Computed values

formula  symmetry  case  method  theoretical minimum direct band gap [eV]  lab value
wurtzite magnesium oxide  -  -  DFT-r2SCAN  4.220  MgO (Fm-3m): band gap = 7.77 eV
lead sulfide(10$\bar{1}$0)  P6$_3$mc, No. 186  10.7 Å thick film  DFT-HSE06  1.356  bulk PbS (rocksalt, Fm-3m): smallest direct gap = 0.41 eV (300 K)
PbHgTe$_2$  P3m1, No. 156  two-dimensional structure, 1-layer slab  DFT (LDA)  0.474  -
Ga$_2$AlSb$_3$  Imm2, No. 44  -  HSE06@PBE  0.790  -
NbNO(110)  I4$_1$md, No. 109  8.4 Å thick film  HSE06@PBE  3.117  NbNO (P21/c): optical gap = 2.1 eV (at an unstated temperature, on a film)
MoSeTe  R3m, No. 160  -  rSCAN  1.461  -
alpha-zirconium nitride iodide  -  -  PBE0@PBE  3.148  -
WMoS$_3$Se  Cm, No. 8  two-dimensional structure, 1-layer slab  DFT-PBEsol  1.769  -
α-lead(II) oxide  -  -  vdW-DF-C09  1.904  smallest direct gap = 2.84 eV (300 K, optical absorption)
SnGeO$_4$  I$\bar{4}$m2, No. 119  -  HSE06@PBE  3.701  -
aluminum antimonide  -  -  DFT-PBE  1.258  smallest direct gap = 2.22 eV (zincblende)
4H-Ge  P63/mmc  (0001) surface, 13.4 Å film, hydrogen-capped  HSEsol  0.910  -